With DFT (r2SCAN), we obtain for the (11-20) surface plane of InGa2SbAs2 (P3m1) (10.7 Å thick film) an ionization energy of 5.0 eV.
With DFT-PBE, we obtain for the (010) surface plane of Ge2SiN4 (P21/m) (6.0 Å thick film) an ionization energy of 6.2 eV.
Calculations on a free-standing 2D crystal of SnF4 (tin fluoride) (I4/mmm) (1-layer slab) with r2SCAN+rVV10 yield an ionization energy of 11.2 eV.
Calculations on the (10-10) surface of wurtzite AlN (P63mc) (5.4 Å film) with LAK yield an ionization energy of 5.9 eV. Measurements on AlN (P63mc) find an ionisation energy of 9.5 eV (air-exposed epitaxial film, unchanged after sputter and anneal, synchrotron ARUPS).
With DFT-PBE, we obtain for the (110) surface plane of Pb2SSe (P4/mmm) (9.0 Å thick film) an ionization energy of 4.3 eV.
With DFT (r2SCAN), we obtain for the (11-20) surface plane of CaCuP (calcium copper phosphide) (P63/mmc) (8.0 Å thick film) an ionization energy of 3.7 eV.
With DFT (r2SCAN), we obtain for the (11-20) surface plane of SnGe3 (tin germanide) (P3m1) (d_slab = 4.2 Å, hydrogen termination) an ionization energy of 5.5 eV.
With DFT-PBEsol, we obtain for the (11-20) surface plane of GaAlAsSb (P3m1) (4.2 Å thick film) an ionization energy of 5.4 eV.
With PBE+D3(BJ), we obtain for a sheet of O1-NiO2 (P-3m1) (2 layers) an ionization energy of 8.0 eV.
With hybrid DFT (HSE06), we obtain for the (11-20) surface plane of Al2AsSb (R3m) (6.3 Å thick film) an ionization energy of 5.5 eV.
Calculations on the (11-20) surface of Al2PAs (R3m) (7.9 Å film) with HSE03 yield an ionization energy of 5.9 eV.
With DFT-PBE, we obtain for the (11-20) surface of Li2CdSiGe2 (R3m) (4.3 Å film) an ionization energy of 3.9 eV.
Calculations on the (010) surface plane of CeRhAs (cerium rhodium arsenide) (Pnma) (4.3 Å thick film) with DFT (LDA) yield an ionization energy of 4.2 eV.
With hybrid DFT (HSE06), we obtain for the (110) surface plane of zincblende GaSb (F-43m) (8.6 Å thick film) an ionization energy of 4.9 eV. Experiment gives it an ionisation energy of 4.91 eV ((110) face).
Calculations on the (11-20) surface plane of Ga3Al2As4Sb (R3m) (6.1 Å thick film) with DFT-PBEsol yield an ionization energy of 5.1 eV.
With PBE0@PBE, we obtain for the (11-20) surface of BaMg2P2 (P-3m1) (6.6 Å film) an ionization energy of 4.6 eV.
Calculations on a neutral S antisite on the Se site in a sheet of Sn2SeS3 (36-site supercell) with DFT-PBEsol yield an ionization energy of 6.5 eV.
With r2SCAN+D4, we obtain for the (100) surface plane of SrCu2O3 (strontium copper oxide) (Pmmn) (8.0 Å thick film) an ionization energy of 4.3 eV.
With DFT-PBE, we obtain for the (11-20) surface plane of wurtzite CuCl (3.8 Å thick film) an ionization energy of 4.8 eV.
With hybrid DFT (HSE06), we obtain for a substitutional Hg impurity at the In site in a sheet of InGa3Se4 (indium gallium selenide) (site fraction 1/4) (remark: doubtful) an ionization energy of 6.0 eV.
With HSE06@PBE, we obtain for a free-standing 2D crystal of orthorhombic SnSe (Pnma) (thickness of 2 layers) an ionization energy of 4.7 eV. Measurements on SnSe (orthorhombic (GeS-type, Pnma)) find an ionisation energy of 4.92 eV ((100) face, XPS secondary cut-off).
Calculations on the (11-20) surface plane of Ca2SeTe (R-3m) (8.7 Å thick film) with DFT (LDA) yield an ionization energy of 4.4 eV.
With r2SCAN+D4, we obtain for a slab cut parallel to the (100) plane of Al5P3As2 (film thickness ~8 Å, {110}-oriented with respect to the parent cubic axes) an ionization energy of 5.9 eV.
With DFT-PBE, we obtain for the (10-10) surface plane of ScAlN2 (scandium aluminum nitride) (R-3m) (4.3 Å thick film) an ionization energy of 3.2 eV.